First-principles data

Compound & Space group & Case & Method & Remark & Result & experimental value \\
\hline
Th2ZrNbSb2 & Immm & - & PBEsol & - & net magnetization 0.00 Bohr magnetons per atom & - \\
MgInSi & Pnma & - & r2SCAN & - & net magnetization 0.00 Bohr magnetons per atom & - \\
orthorhombic Ni$_{3}$Ga$_{2}$As & Pnma & - & r2SCAN & - & rigidity modulus 56 GPa & - \\
tetragonal BPS$_{4}$ & P$\bar{4}$2c & - & rev-vdW-DF2 & - & E$_{form}$ -0.30 eV per atom & - \\
antifluorite Li$_{2}$Se & Fm$\bar{3}$m & - & r2SCAN & - & average volume per atom 17.9 Å³/atom & volume 18.05 Å³/atom (diffraction) \\
monoclinic BaNi$_{2}$Fe$_{2}$N$_{4}$ & P2$_{1}$/m & - & r2SCAN & - & E$_{form}$ -0.27 eV per atom & - \\
trigonal GeIrF$_{8}$ & P$\bar{3}$1m & - & r2SCAN+rVV10 & - & ρ$_{calc}$ 5.91 g/cm³; energy relative to competing phases 7 meV/atom; cohesive energy of the solid 3.95 eV per atom & - \\
monoclinic ScGa$_{3}$O$_{6}$ & P2$_{1}$/m & - & r2SCAN & - & theoretical E$_{g}$ 3.56 eV & - \\
orthorhombic Na$_{2}$Pb & Cmcm & - & r2SCAN & - & average volume per atom 28.2 Å³/atom & - \\
orthorhombic Sr$_{2}$IrO$_{5}$ & Pna2$_{1}$ & - & r2SCAN & - & average volume per atom 13.6 Å³/atom & - \\
hexagonal ZrNb$_{2}$N$_{2}$ & P6$_{3}$/mmc & - & r2SCAN & - & average volume per atom 13.0 Å³/atom & - \\
orthorhombic Sr$_{2}$AgGe & Amm2 & - & r2SCAN+rVV10 & - & E$_{form}$ -0.44 eV per atom & - \\
La2Mn2ThP2O4 & I4/mmm & (116) surface & r2SCAN & perhaps lowered by a distortion & surface formation energy 1.65 J/m^2 & - \\
monoclinic Sr$_{2}$RuNbO$_{6}$ & P2$_{1}$/c & - & r2SCAN & - & maximum local magnetic moment 0.62 μB; saturation magnetization 0.09 T; energy gain of the FM state over the most stable alternative spin configuration 21 meV per magnetic atom & - \\
AlRhZrO5 & Pc & - & r2SCAN & - & E$_{form}$ -2.67 eV per atom & - \\
monoclinic Ba$_{2}$C & P2$_{1}$/c & - & r2SCAN & - & E$_{form}$ 0.56 eV per atom & - \\
rhombohedral Au$_{2}$InSn$_{2}$Si$_{3}$ & R$\bar{3}$m & - & r2SCAN & - & E$_{form}$ -0.03 eV per atom & - \\
cubic SmS & Fm$\bar{3}$m & - & the Hubbard-I limit (on PBEsol, with multiplets scaled to measurement) & - & position of the empty 4f level relative to E$_{F}$ 0.33 eV; rare-earth valence (Hubbard-I) 3 & - \\
hexagonal Nb$_{2}$Fe$_{3}$Ge & P6$_{3}$/mmc & - & r2SCAN+rVV10 & - & maximum local magnetic moment 2.40 μB; saturation magnetization 0.00 T; unsigned degree of spin polarisation at E$_{F}$ 0.00 %; energy gain of the FM state over the most stable alternative spin configuration -22 meV per magnetic atom & - \\
triclinic Y$_{2}$Zr$_{2}$O$_{7}$ & P$\bar{1}$ & - & AFQMC on cohesion (with the RPA's size correction) & - & atomisation energy per atom calculated with AFQMC 7.45 eV per atom; relative correlation contribution to the cohesive energy 30 % & - \\
rhombohedral Ba$_{4}$Ag$_{2}$PbBi$_{2}$Te$_{4}$Se$_{2}$ & R$\bar{3}$m & - & r2SCAN+rVV10 & - & bulk modulus K 38 GPa & - \\
Mn5Ga2O8 & I-42m & - & r2SCAN+U & - & maximum local magnetic moment 4.02 μB; saturation magnetization 0.00 T; energy gain of the FM state over the most stable alternative spin configuration -133 meV per magnetic atom & - \\
SbTe3 & C2/m & - & r2SCAN+rVV10 & - & net magnetization 0.00 Bohr magnetons per atom & - \\
triclinic MoNiIrSi$_{2}$ & P$\bar{1}$ & - & r2SCAN & - & net magnetization 0.00 Bohr magnetons per atom & - \\
rhombohedral Fe$_{9}$F$_{31}$ & R3 & - & r2SCAN+U & - & theoretical E$_{g}$ 3.71 eV & - \\
triclinic Ag$_{5}$TiS$_{4}$ & P$\bar{1}$ & - & r2SCAN+rVV10 & - & theoretical E$_{g}$ 1.47 eV & - \\
Co2Pd5GaS2 & I4/mmm & double counting: fixed, bands: pbesol, kelvin: 600 & PBEsol+DMFT at 600 K with a fixed double counting, paramagnetic & - & DMFT gap in the paramagnetic phase 0.0 eV; DMFT mass enhancement 1.60; coefficient of the T-linear electronic heat capacity per formula unit in DMFT 38.1 mJ/(mol K²); largest long-lived local moment of the paramagnet along a single axis from dynamical mean-field theory 0.54 μB; largest DMFT instantaneous on-site magnetic moment (z component) 1.54 μB & - \\
ε-TiO(10$\bar{1}$1) surface & - & - & r2SCAN & - & vacuum work function 3.46 eV & TiO (phase not stated): work function 4.7 eV (photoemission spectroscopy) \\
TiC30Sb3Te6 & P3 & - & r2SCAN & the magnetic order is undecided & net magnetization 0.03 Bohr magnetons per atom & - \\
trigonal Ca$_{5}$VP$_{4}$ & P3m1 & - & r2SCAN & - & net magnetization 0.00 Bohr magnetons per atom & - \\
monoclinic TlSbSeS & P2$_{1}$/m & - & vdW-DF3-opt2 & - & E$_{form}$ -0.34 eV per atom & - \\
orthorhombic Rh$_{4}$GeTe$_{3}$ & Cmcm & - & r2SCAN & - & bulk modulus K 136 GPa & - \\